{"compound": "Bi6Sn3Ce2La", "space_group": "C2/m", "method": "DFT-PBEsol", "volume [Å³ per atom]": 27.9}
{"compound": "Pd4Pt4Mg", "space_group": "I4/mmm", "method": "EAM (force field)", "volume [Å³ per atom]": 15.2}
{"compound": "Zn2CuBa", "space_group": "R3m", "method": "DFT-PBEsol", "volume [Å³ per atom]": 22.7}
{"compound": "Sn2Te5", "space_group": "C2/m", "method": "PET-MAD-S 1.6 (machine-learned potential)", "volume [Å³ per atom]": 36.5}
{"compound": "WMoB", "space_group": "P4/mbm", "method": "PET-OMat-S (machine-learned potential)", "volume [Å³ per atom]": 12.3}
{"compound": "ScV4Ru5", "space_group": "P4/mmm", "method": "DFT (r2SCAN)", "volume [Å³ per atom]": 13.9}
{"compound": "CoMn3", "space_group": "Fm-3m", "method": "PET-OMat-S (machine-learned potential)", "volume [Å³ per atom]": 11.9}
{"compound": "SnSr2", "space_group": "Pnma", "lab value": "volume 37.94 Å³/atom (diffraction)", "method": "DFT-PBEsol", "volume [Å³ per atom]": 36.6}
{"compound": "Ti2RhS4", "space_group": "C2/m", "method": "DFT (r2SCAN)", "volume [Å³ per atom]": 16.5}
{"compound": "CoNb", "space_group": "P2/m", "method": "MACE-MPA-0 (machine-learned potential)", "volume [Å³ per atom]": 14.3}
{"compound": "GaMg2SbN4", "space_group": "Pmc21", "method": "DFT-PBEsol", "volume [Å³ per atom]": 13.0}
{"compound": "Ga2Zr6P", "space_group": "P-62m", "method": "N12", "volume [Å³ per atom]": 19.4}
{"compound": "MoSSe", "space_group": "Pmma", "method": "rev-vdW-DF2", "volume [Å³ per atom]": 19.2}
{"compound": "CuSrSeF", "space_group": "P4/nmm", "lab value": "volume 18.25 Å³/atom (diffraction)", "method": "SevenNet-0 (machine-learned potential)", "volume [Å³ per atom]": 18.6}
{"compound": "LiNa2PSe4", "space_group": "I-4", "method": "hybrid DFT (HSE06)", "volume [Å³ per atom]": 25.0}
{"compound": "AgPdSr2", "space_group": "Fm-3m", "method": "DFT (r2SCAN)", "volume [Å³ per atom]": 27.3}